Computed values

## Co3Pd2Ni2 [R3m], -0.8% biaxial strain in the (0001) plane
EAM (force field) results
cell volume per atom: 12 Å³ per atom

## Sc3CoC4 [Immm]
PET-MAD-S 1.6 (machine-learned potential) results
cell volume per atom: 11 Å³ per atom
measured: volume = 11.11 Å³/atom (293 K, diffraction)

## Ga6AsN5 [P31m], +2.4% biaxial strain in the (0001) plane
GGA-PBEsol results
cell volume per atom: 13 Å³ per atom

## Ge4WSnO8 [P2/m]
PET-MAD-S 1.6 (machine-learned potential) results
cell volume per atom: 14 Å³ per atom

## CdCuO2 [P21/m]
GGA-PBEsol results
cell volume per atom: 13 Å³ per atom

## Y2HfTiO7 [Cm], at 5 GPa
r2SCAN meta-GGA results
cell volume per atom: 12 Å³ per atom

## ThB12 [Fm-3m]
r2SCAN+rVV10 results
cell volume per atom: 8 Å³ per atom

## Hg5S4Se [I-4m2]
GGA-PBEsol results
cell volume per atom: 26 Å³ per atom

## Fe2MnPtB4 [Pm]
MACE-MPA-0 (machine-learned potential) results
cell volume per atom: 9 Å³ per atom

## BAlSb2 [R3m], -0.5% biaxial strain in the (0001) plane
vdW-DF-C09 results
cell volume per atom: 24 Å³ per atom

## KTiOSe [Pmm2]
GGA-PBE results
cell volume per atom: 24 Å³ per atom

## SrGa2HfO6 [Imm2]
GGA-PBEsol results
cell volume per atom: 11 Å³ per atom

## SrAl2HfO6 [R32]
MACE-MPA-0+D3(BJ) (machine-learned potential) results
cell volume per atom: 10 Å³ per atom

## CaMg2Sb2 [P-3m1]
PET-OMAD-S (machine-learned potential) results
cell volume per atom: 28 Å³ per atom
measured: volume = 28.51 Å³/atom (diffraction)

## Ga2TeSe [P-3m1], +3.6% biaxial strain in the (0001) plane
PBE+D3(BJ) results
cell volume per atom: 29 Å³ per atom

## Ni2InSb [Pmma]
GGA-PBE results
cell volume per atom: 18 Å³ per atom

## TiCu [P63/mmc]
MACE-MPA-0 (machine-learned potential) results
cell volume per atom: 17 Å³ per atom
measured: TiCu (P4/mmm): volume = 14.08 Å³/atom (diffraction)

## Si6GeSn5 [P3m1], -3% biaxial strain in the (0001) plane
GFN1-xTB (tight binding) results
cell volume per atom: 26 Å³ per atom

## WMo3S8 [Pmm2], -1% biaxial strain in the (010) plane
GFN1-xTB (tight binding) results
remark: doubtful: it relaxed to a cell whose proportions differ from the given one's by over 8%
cell volume per atom: 17 Å³ per atom

## Zn2HfSnO6 [R3], +0.8% biaxial strain in the (10-10) plane
MACE-MPA-0 (machine-learned potential) results
cell volume per atom: 12 Å³ per atom

## Cs3KAg2Sb2 [Pm], -3% biaxial strain in the (001) plane
PET-MAD-S 1.6 (machine-learned potential) results
cell volume per atom: 39 Å³ per atom

## Si5C [P3m1]
GGA-PBE results
cell volume per atom: 17 Å³ per atom

## ZrNiAl [P-62m]
PET-MAD-S 1.6 (machine-learned potential) results
cell volume per atom: 16 Å³ per atom

## In3Ga2Al3P8 [Cm], +1.5% biaxial strain in the (001) plane
GGA-PBEsol results
cell volume per atom: 23 Å³ per atom

## Nb4VN5 [C2/m]
GGA-PBE results
remark: not the ground state
cell volume per atom: 10 Å³ per atom

## L12 Ni3Si, +3.6% biaxial strain in the (111) plane
GFN1-xTB (tight binding) results
cell volume per atom: 13 Å³ per atom

## BaTi2SnO6 [P4/mmm]
SCAN results
cell volume per atom: 12 Å³ per atom

## CoNiAl2 [Cmmm], -0.5% biaxial strain in the (001) plane
GGA-PBE results
cell volume per atom: 12 Å³ per atom

## BaCaTi2O6 [Amm2], -1.5% biaxial strain in the (001) plane
GGA-PBE results
cell volume per atom: 12 Å³ per atom

## Ni2OSBr2 [Pmm2], at 4.5 GPa
rev-vdW-DF2 results
cell volume per atom: 17 Å³ per atom

## rutile HfO2, +3.6% biaxial strain in the (001) plane
MACE-MPA-0 (machine-learned potential) results
cell volume per atom: 13 Å³ per atom
measured: unstrained HfO2 (P21/c): volume = 11.53 Å³/atom (diffraction)

## Rb2ClBr [P4mm]
DFT-LDA results
cell volume per atom: 29 Å³ per atom